Computed values

When HfMg2B6 [R-3m] is calculated with PET-OMAD-S (machine-learned potential), the transverse speed of sound in a polycrystal is 5.271 km/s and the elastic Debye temperature is 812.7 K.
We ran DFT (PBEsol) on wurtzite ZnO (+2.4% (0001) biaxial strain) and found that its transverse speed of sound in a polycrystal is 2.697 km/s and its elastic Debye temperature is 394.4 K. Measurements on unstrained ZnO (P63mc) find a transverse speed of sound of 2.84 km/s (293 K). Measurements on unstrained ZnO (zincite, P63mc) find a Debye temperature of 410 K (from elastic constants).
We ran DFT (PBE) on Cs3KBr4 [Pm-3m] and found that its transverse speed of sound in a polycrystal is 1.295 km/s and its elastic Debye temperature is 118.3 K.
When LiAgIn2Te4 [I-4] is calculated with DFT (PBEsol), the transverse speed of sound in a polycrystal is 1.496 km/s, the elastic Debye temperature is 156.4 K and the hole mass (harmonic mean over directions) is 0.242 m_e.
We ran DFT (PBEsol) on CaGa [Cmcm] and found that its transverse speed of sound in a polycrystal is 2.740 km/s and its elastic Debye temperature is 309.7 K.
We ran DFT (PBEsol) on RbAg3Cl4 [Pm-3m] and found that its transverse speed of sound in a polycrystal is 1.460 km/s and its elastic Debye temperature is 171.4 K.
When B2AlAs3 [I-4m2] is calculated with DFT (PBEsol), the transverse speed of sound in a polycrystal is 4.043 km/s and the elastic Debye temperature is 523.5 K.
When InAl2P2As [I-4m2] is calculated with DFT (PBEsol), the transverse speed of sound in a polycrystal is 3.231 km/s and the elastic Debye temperature is 377.9 K.
When Co3RuAl4 [Im-3m] is calculated with PET-OMAD-S (machine-learned potential), the transverse speed of sound in a polycrystal is 4.216 km/s and the elastic Debye temperature is 611.3 K.
We ran DFT (PBEsol) on Ga2AlN3 [I-4m2] (+1% (001) biaxial strain) and found that its transverse speed of sound in a polycrystal is 4.587 km/s and its elastic Debye temperature is 678.6 K.
We ran MACE-MPA-0 (machine-learned potential) on FeAg3 [Pm-3m] (remark: not the ground state) and found that its transverse speed of sound in a polycrystal is 1.809 km/s and its elastic Debye temperature is 236.7 K.
We ran DFT (PBEsol) on wurtzite BeO (-1.5% (0001) biaxial strain) and found that its transverse speed of sound in a polycrystal is 7.169 km/s and its elastic Debye temperature is 1253 K. As measured, unstrained BeO (P63mc) has a transverse speed of sound of 7.03 km/s (ceramic, Thermalox grade, sample density 2.84 g/cm3) and a Debye temperature of 1173 K (approximate).
We ran PET-OMAD-S (machine-learned potential) on RbK3F4 [Pm-3m] and found that its transverse speed of sound in a polycrystal is 2.368 km/s and its elastic Debye temperature is 290.9 K.
We ran DFT (PBEsol) on NaLiH2 [P4/mmm] and found that its transverse speed of sound in a polycrystal is 4.776 km/s and its elastic Debye temperature is 699.7 K.
We ran DFT (PBEsol) on HAlO2 [Pmn21] and found that its transverse speed of sound in a polycrystal is 6.525 km/s and its elastic Debye temperature is 1119 K. In experiments on it, the transverse speed of sound is 6.41 km/s (single crystal, 295 K, Brillouin scattering).
We ran DFT (PBEsol) on NaInSe2 [R-3m] (-2.4% (0001) biaxial strain) and found that its transverse speed of sound in a polycrystal is 2.284 km/s and its elastic Debye temperature is 266.0 K.
When TiCuAl [I4mm] is calculated with DFT (PBEsol), the transverse speed of sound in a polycrystal is 3.538 km/s and the elastic Debye temperature is 486.0 K.
When YLuP2O8 [I-4m2] is calculated with PET-OMAD-S (machine-learned potential), the transverse speed of sound in a polycrystal is 3.648 km/s and the elastic Debye temperature is 531.6 K.
We ran DFT (PBEsol) on AlMoC2 [P-6m2] and found that its transverse speed of sound in a polycrystal is 4.123 km/s and its elastic Debye temperature is 611.8 K.
We ran DFT (PBEsol) on GaAlN2 [R3m] and found that its transverse speed of sound in a polycrystal is 4.853 km/s and its elastic Debye temperature is 723.6 K.
When In2AlP2As [I-4m2] is calculated with DFT (PBEsol), the transverse speed of sound in a polycrystal is 2.731 km/s and the elastic Debye temperature is 312.8 K.
When InAlN2 [R-3m] (+2% (0001) biaxial strain) is calculated with DFT (PBEsol), the transverse speed of sound in a polycrystal is 4.242 km/s and the elastic Debye temperature is 634.2 K.
We ran PET-OMAD-S (machine-learned potential) on Mg4Ag3PdSb4 [P-43m] and found that its transverse speed of sound in a polycrystal is 1.800 km/s and its elastic Debye temperature is 215.3 K.
When cubic HgF2 is calculated with DFT (PBEsol) (remark: doubtful), the transverse speed of sound in a polycrystal is 1.312 km/s and the elastic Debye temperature is 183.1 K.